HSE06@PBE predicts that a silicon dopant on a gallium site (SiGa) in a sheet of GaTeCl (site fraction 1/12) (remark: doubtful) has an ionisation energy of 5.43 eV.
PBE0@PBE gives a sheet of orthorhombic GeS [Pnma] (3 layers) an ionisation energy of 5.58 eV. In experiments on GeS (orthorhombic (GeS-type, Pnma)), the ionisation energy is 5.7 eV (photoemission).
DFT (r2SCAN) predicts that the (100) surface of Mg4ZnS5 [C2/m] (21.2 Å film) has an ionisation energy of 5.20 eV.
DFT (r2SCAN) predicts that a (11-20)-oriented surface of MgS2 [R-3m] (21.9 Å thick layer) has an ionisation energy of 5.32 eV.
DFT (PBE) predicts that the (11-20) surface of MgZn3O4 [R-3m] (7.6 Å film) has an ionisation energy of 4.84 eV.
DFT (r2SCAN) predicts that a (100)-oriented surface of Sr4CuCoN4 [C2/m] (6.2 Å thick layer) has an ionisation energy of 1.92 eV.
PW91 predicts that a (010)-oriented surface of Cu2SnS3 [Cc] (11.6 Å thick layer) has an ionisation energy of 4.84 eV. As measured, Cu2SnS3 (Cc) has an ionisation energy of 5.18 eV (powder, photoemission yield spectroscopy).
PBE+D3(BJ) gives an isolated sheet of NiClI [R3m] (thickness 1 layer) (remark: doubtful) an ionisation energy of 4.88 eV.
DFT (PBE) gives a thin film exposing the (100) face of ZrO2 (approx. thickness 9 Å, Sn instead of the outermost Zr) an ionisation energy of 5.75 eV.
DFT (PBEsol) predicts that the (10-10) surface of SiC [P63/mmc] (5.0 Å film) has an ionisation energy of 5.85 eV. Measurements on SiC (cubic, F-43m) find an ionisation energy of 7 eV (photoemission threshold).
LAK predicts that a (10-11)-oriented surface of R8 Si [R-3] (slab thickness 10.5 Å, H-passivated) has an ionisation energy of 4.59 eV.
DFT (PBE) gives a (010)-oriented surface of ordered GaP0.25As0.5Sb0.25 [Cm] (10.3 Å thick layer) an ionisation energy of 4.88 eV.
DFT (PBEsol) gives a (010)-oriented surface of SnS [Pnma] (6.0 Å thick layer) an ionisation energy of 4.94 eV. In experiments on SnS (Pnma), the ionisation energy is 4.71 eV (single crystal, 300 K, XPS).
DFT (r2SCAN) predicts that a (110)-oriented surface of chalcopyrite MgSnAs2 (6.5 Å thick layer) has an ionisation energy of 5.33 eV.
DFT (LDA) predicts that a (11-20)-oriented surface of ordered Cd0.2Zn0.8S0.6Te0.4 [R3m] (8.3 Å thick layer) has an ionisation energy of 5.76 eV.
DFT (PBE) predicts that the (110) surface of TiSnS4 [Imma] (10.2 Å film) has an ionisation energy of 6.27 eV.